DFT results

At the PBE level, Fe3Co2Ni in Cmmm (+2% biaxial strain in the (001) plane) shows a net moment of 2.07 μB/atom.
According to PBE+U, MnNiSiO4 in Pnma has a net moment of 0.00 μB/atom.
According to LDA, rhombohedral PtNi in R3̄m has a net moment of 0.46 μB/atom. In the lab, Ni0.5Pt0.5 (alloy, Fm-3m) shows a saturation moment per atom of 0.22 μB (average moment per atom).
According to PBEsol, rhombohedral KCrSe₂ in R3̄m has a net moment of 0.75 μB/atom. Experiment gives it a saturation moment per atom of 0.6825 μB (in a saturating field, 2 K, vibrating-sample magnetometry).
At the PBE+U level, trigonal Tl₁₄Fe₂O₉ in P3 shows a net moment of 0.40 μB/atom.
At the LDA level, L12 Pt₃Mn (lattice parameters set to Pt₃Zn values) shows a net moment of 1.02 μB/atom. In experiments on unstrained Pt3Mn (Cu3Au type, Pm-3m), the saturation moment per atom is 1.01 μB (0 K, ordered state).
According to SCAN, Cr4CN3 in Pm-3m (remark: not the ground state) has a net moment of 1.33 μB/atom.
At the r2SCAN level, MnCoPt2O6 in Cmmm shows a net moment of 0.00 μB/atom.
According to LDA, cubic CoRuAl in F4̄3m has a net moment of 0.67 μB/atom.
According to r2SCAN, trigonal CaNiZnF₆ in P3̄1c has a net moment of 0.22 μB/atom.
At the RPBE level, cubic Mn₃AlC in Pm3̄m (P = 2.5 GPa) shows a net moment of 0.81 μB/atom. In experiments on Mn3AlC (cubic perovskite, Pm-3m) at ambient pressure, the saturation moment per atom is 0.75 μB.
According to LDA, trigonal NiCoIn in P3m1 has a net moment of 0.41 μB/atom.
At the LAK level, FeNi3 in Cmmm shows a net moment of 1.29 μB/atom. In the lab, FeNi3 (Cu3Au type, Pm-3m) shows a saturation moment per atom of 1.2 μB (ordered, approximate).
According to PBEsol, orthorhombic BaCoF₄ in Cmc2₁ (-0.5% (001) biaxial strain) has a net moment of 0.50 μB/atom.
According to TPSS, NiO in R-3m has a net moment of 0.00 μB/atom.
According to HSE06, cubic lead nickel tungstate in Fm3̄m (under uniaxial strain of +1% in the [001] direction) has a net moment of 0.20 μB/atom.